First-principles data

formula & symmetry & system & experiment & theory & remark & result \\
\hline
3R-copper gallium oxide & - & - & band gap = 2.55 eV (powder, optical absorption) & DFT-PBEsol & - & calculated largest eigenvalue gap in the neighborhood of the Fermi level 0.933 eV; calculated energy separation between the highest filled and lowest empty states 0.933 eV \\
RhTe6Cl3 & R-3c & neutral Cl interstitial, 40-atom cell, from the pure elements & - & HSE06+D3(BJ) & doubtful: it includes the strain energy of another functional's geometry & ΔE$_{f}$ 0.28 eV \\
Ge$_{3}$Si & I$\bar{4}$2d & - & - & HISS & - & calculated smallest valence-to-conduction band gap at the same k-point 1.474 eV \\
Ti$_{7}$Bi & I4/mmm & - & - & DFT-HSE06 & - & DOS near E$_{F}$ (about ±0.4 eV) 0.757 states/eV per atom \\
TiGeO$_{4}$ & C2/m & (100) face, 9.3 Å film & - & DFT (LDA) & - & valence band maximum below the vacuum level 6.36 eV \\
MgPbSSe & P$\bar{6}$m2 & (11$\bar{2}$0) face, 6.0 Å film & - & HISS & doubtful: it includes the strain energy of another functional's geometry & γ$_{surf}$ 0.54 J m-2 \\
Ti$_{4}$O & Pmmm & - & - & DFT-HSE06 & - & DOS near E$_{F}$ (about ±0.4 eV) 0.457 states/eV per atom \\
ScIrCoSn & F$\bar{4}$3m & - & - & DFT-HSE06 & - & calculated band gap 0.00 eV \\
Nb$_{6}$WMo$_{5}$ & Immm & (001) face, 20.3 Å film & - & BEEF-vdW & doubtful: it includes the strain energy of another functional's geometry & γ$_{surf}$ 2.66 J m-2 \\
CsTiSe$_{2}$ & C2/c & - & - & SevenNet-0 (machine-learned potential) & - & elastic-constant Debye temperature T$_{D}$ 115.8 K \\
Hf$_{2}$S$_{3}$Se & Pm & freestanding sheet, 1 layer & - & rVV10 & doubtful & effective mass of electrons 0.41 m₀ \\
GaAlP$_{2}$ & R$\bar{3}$m & (11$\bar{2}$0) face, 7.7 Å film & - & PET-OMAD-S (machine-learned potential) & - & γ$_{surf}$ 0.98 J m-2 \\